Computed values

* Cu2Nb (Fd-3m): TM (remark: doubtful: a missing or small moment may come from starting with too little spin, or none) magnetization M 0.00 μB/atom
* CoNi (P4/nmm), 4 + 4 superlattice: r2SCAN magnetization M 1.27 μB/atom [experiment: CoNi (alloy, Fm-3m): saturation moment per atom 1.235 μB (magnetic induction)]
* CuCo4Nb (F-43m): OFR2 magnetization M 0.63 μB/atom
* ordered Fe2In0.5Ga0.5 (P-3m1), 2 + 2 superlattice: TASK magnetization M 1.72 μB/atom
* Fe2VSi (F-43m): rMS-RPBEl (remark: doubtful) magnetization M 0.60 μB/atom
* AlCu2Ti (P4/mmm): PBEsol+SOC magnetization M 0.16 μB/atom
* CoFeC (P2/m), 1 + 1 superlattice: r2SCAN+SOC magnetization M 0.65 μB/atom
* Co4FeW (F-43m): HSE06 magnetization M 1.67 μB/atom
* Ni4Ti (R-3m): LDA magnetization M 0.24 μB/atom
* Mn2SSe2, two-dimensional crystal, two layers, parallel, Se over Se: SOGGA magnetization M 1.56 μB/atom
* ordered Mo0.5W0.5BO4 (P-4), 1 + 1 superlattice: rSCAN magnetization M 0.17 μB/atom
* CrFePt6 (P4/mmm), 1 + 1 superlattice: PBEsol+SOC magnetization M 0.88 μB/atom
* AlPtCoMn (F-43m): r2SCAN magnetization M 1.25 μB/atom
* Al2Cu4NbTi (P4/mmm), 1 + 1 superlattice: PBEsol magnetization M 0.07 μB/atom
* MgMnMo2O8 (P2), 1 + 1 superlattice: WC magnetization M 0.42 μB/atom
* DyAsO4 (I41/amd): TASK magnetization M 0.83 μB/atom
* CuCeOS (P4/nmm): PBEsol magnetization M 0.24 μB/atom
* Al3Ni2CoPtRu (R3m), 2 + 2 superlattice: PBEsol magnetization M 0.23 μB/atom
* MgIr2CoC (P4/mmm): HSE06 (remark: doubtful) magnetization M 0.37 μB/atom
* NiCo4Ir (C2): TASK magnetization M 1.51 μB/atom
* Ta8MnFeP2 (P4/m), 2 + 2 superlattice: PBEsol magnetization M 0.07 μB/atom
* AgCeGe (P6_3mc): r2SCAN magnetization M 0.33 μB/atom
* RhNi3 (I4/mmm): PBEsol magnetization M 0.67 μB/atom
* CrMnB4 (P6/mmm), 2 + 2 superlattice: LDA magnetization M 0.24 μB/atom
* PrSCl (P4/nmm): WC magnetization M 0.67 μB/atom
* Al3Co2Fe2Si (P4/mmm), 4 + 4 superlattice: LDA magnetization M 0.04 μB/atom
* tetragonal rutile vanadium dioxide: AM05 magnetization M 0.33 μB/atom
* CrMnO4 (Cmcm): PBEsol (remark: not the ground state) magnetization M 0.82 μB/atom [experiment: Mn0.5Cr0.5O2 (alloy, orthorhombically distorted rutile, CaCl2 type, Pnnm): saturation moment per atom 0.107 μB]
* Al4NiAg2Co (Pmmm): PBEsol magnetization M 0.04 μB/atom
* ZrTaNbMoS8 (Pm), 2 + 2 superlattice: HSE06+D3(BJ) magnetization M 0.11 μB/atom
* Sn2FeTaLa (Cmme), 1 + 1 superlattice: r2SCAN magnetization M 0.48 μB/atom
* neptunyl fluoride, two-dimensional crystal, two layers, parallel, O over F: BEEF-vdW magnetization M 0.20 μB/atom